Ga₄N₂PAs (#25)
functional: rev-vdW-DF2
cell volume per atom: 20 Å³ per atom

C₄H₈N₂S₂ (#15), at 2 GPa
functional: HSE06+D3
computed band gap: 4.8 eV

Pd₂BiSbAs₂ (#4)
functional: PBEsol+DMFT
largest long-lived d-shell local moment in the paramagnetic state: 0.009 μ_B
largest unscreened (instantaneous) d-shell local moment: 0.815 μ_B
mass enhancement m*/m: 1.009

indium antimonide (InSb) (#63), +2% biaxial strain in the (100) plane
functional: LDA
density of electronic states g(E) within roughly 0.4 eV on either side of the Fermi level: 0.403 states/eV per atom
⟨σ∥⟩ (tension positive): 2.010 GPa

Sc₂TaCo (#44), +1% biaxial strain in the (010) plane
functional: r2SCAN
unit-cell edge length a: 3.247 Å
b-axis length: 4.715 Å
cell length c: 9.636 Å
D_calc: 7.424 g/cm³
average nearest-neighbor distance: 2.615 Å
shortest Co–X distance (X in the first shell): 2.439 Å

Rb₂TeO₂F₄ (#87)
functional: PBEsol
heat of formation: -2.1 eV per atom

KSeO₄ (#2)
functional: RS-DDH
computed band gap: 7.5 eV

LiBaAgHfS₄ (#112)
functional: r2SCAN
strong optical absorption onset E_onset at 10 μm⁻¹: 3.019 eV
R(589 nm): 19.51 %
n(589 nm): 2.582
extinction coefficient at 589 nm: 0.006
n(193 nm): 2.011
extinction coefficient at 193 nm: 1.551

BaCu₄P₂ (#166), -3% biaxial strain in the (0001) plane
functional: r2SCAN
remark: doubtful
energy relative to the unstrained structure: 20.82 meV per atom

LaFBr₂ (#160)
functional: HSE06+BSE
remark: doubtful
binding energy of the first direct exciton: 1.046 eV
lowest optically allowed excitonic transition energy: 4.120 eV
BSE refractive index at 589 nm: 2.038

SnGeO₃ (#11)
functional: LC-ωPBE
computed band gap: 7.8 eV

Cs2Ca2PAs (P21/m)
functional: vdW-DF-cx
remark: doubtful: it includes the strain energy of another functional's geometry
energy per atom referenced to the P4mm atomic arrangement: -0.334 meV per atom

Hf₂FePb (#63)
functional: PBEsol
density of electronic states g(E) within roughly 0.2 eV on either side of the Fermi level: 0.654 states/eV per atom
electron spin polarization in an energy window around EF: -7.33 %
maximum atom-resolved spin moment: 0.940 μ_B

In₂SnAs (#194)
functional: HSE06
lowest optical-branch frequency at the BZ center (negative for an imaginary mode): 31.91 cm⁻¹

In₃AlP₄ (#65)
functional: r2SCAN
cell volume per atom: 20 Å³ per atom

L10 CoPt (P4/mmm)
functional: SCAN+rVV10
cell volume per atom: 13 Å³ per atom
measured: volume = 13.34 Å³/atom (diffraction)

ZrTe2 (R-3m)
functional: LDA
density of electronic states g(E) within roughly 0.2 eV on either side of the Fermi level: 0.335 states/eV per atom
Fermi-surface average of vF: 5.737 10⁵ m/s
GH: 14.04 GPa
VRH-averaged elastic modulus E: 36.80 GPa
stiffness matrix element C11: 74.69 GPa
stiffness matrix element C12: 17.78 GPa

Eu₃TiPt₄ (#123)
functional: HSE06
cell volume per atom: 21 Å³ per atom

HgSe2 (Fm-3m), on the lattice of ZnSe2
functional: HSE06
computed band gap: 0.0 eV

Ti₄CoCu₈Al₃ (#123)
functional: r2SCAN
unit-cell edge length a: 2.887 Å
cell length c: 25.68 Å
D_calc: 6.516 g/cm³
average nearest-neighbor distance: 2.551 Å
shortest Co–X distance (X in the first shell): 2.444 Å
longest Co–neighbour distance in the first coordination sphere: 2.444 Å

MnSn₂TaO₈ (#71)
functional: HSE06
cell volume per atom: 12 Å³ per atom

HgTlN₃O₆ (#146)
functional: HSE06
cell volume per atom: 15 Å³ per atom

CrFe5Ga2 (I4/mmm)
functional: r2SCAN
remark: doubtful: it relaxed to a cell whose proportions differ from the given one's by over 8%
cell volume per atom: 12 Å³ per atom

In4GaN5 (I-4)
functional: r2SCAN
θD from the mean sound velocity: 417.1 K

ZrHfO₄ (#166)
functional: r²SCAN+rVV10
remark: doubtful: it includes the strain energy of another functional's geometry
heat of formation: -3.9 eV per atom

MoAu₃Te₄ (#215)
functional: HSE06
magnetic moment: 0.1 μB/atom

BaMg₆Ag₄ (#187)
functional: PBEsol
density of electronic states g(E) within roughly 0.4 eV on either side of the Fermi level: 0.543 states/eV per atom

Pu₂Pt₂Pb (#127)
functional: PBEsol
aggregate shear-wave velocity VS: 1.500 km/s
θD from the mean sound velocity: 179.2 K

Cu₂CrI₆ (#146)
functional: optPBE-vdW
cell volume per atom: 34 Å³ per atom

Pd2Au3NiIn3 (P-62m), at 5 GPa
functional: PBEsol
cell volume per atom: 16 Å³ per atom

La₂Ru₂CPb₂ (#12)
functional: PBEsol
computed band gap: 0.0 eV

MgLa₃S (#47)
functional: HSE06
density of electronic states g(E) within roughly 0.2 eV on either side of the Fermi level: 0.703 states/eV per atom
GH: 14.67 GPa
VRH-averaged elastic modulus E: 38.32 GPa
Poisson's ratio νH in the Hill approximation: 0.306
vL (polycrystal): 3.345 km/s
aggregate shear-wave velocity VS: 1.770 km/s